Simulation summary

Task: estimate the DFT (PBEsol) result for Y2NBi (P4/nmm, tetragonal).
Answer: density of electronic states g(E) within roughly 0.2 eV on either side of the Fermi level 0.118 states/eV per atom, isotropic shear modulus μ (Hill approximation) 32.83 GPa, Young's modulus (Voigt–Reuss–Hill average) 86.20 GPa, elastic constant C11 129.3 GPa, elastic constant C12 105.8 GPa and elastic constant C13 25.28 GPa

Q: What does DFT (PBEsol) give for CrFeAs (P-62m, hexagonal) (remark: not the ground state)?
A: The density of electronic states g(E) within roughly 0.4 eV on either side of the Fermi level is 1.055 states/eV per atom, the spin polarization near E_F is 22.61 % and the maximum site-projected spin moment is 1.864 Bohr magnetons.
In the lab, it shows an ordered moment of 1.38 μB (single crystal, for Cr, 2.5 K, single-crystal neutron diffraction).

Q: What does r2SCAN meta-GGA give for the (11-20) surface of SrAuAs (P6_3/mmc, hexagonal) (11.1-Å-thick slab)?
A: The WF is 3.8 eV.

Q: What does rev-vdW-DF2 give for neutral antisite Si on the Ge sublattice (site 3 of 3) in ordered Ge0.1875Si0.8125 (Pmm2, orthorhombic) (in the germanium-rich limit, using a cell of 32 atoms) (remark: doubtful: it includes the strain energy of another functional's geometry)?
A: The E_form is -0.1 eV.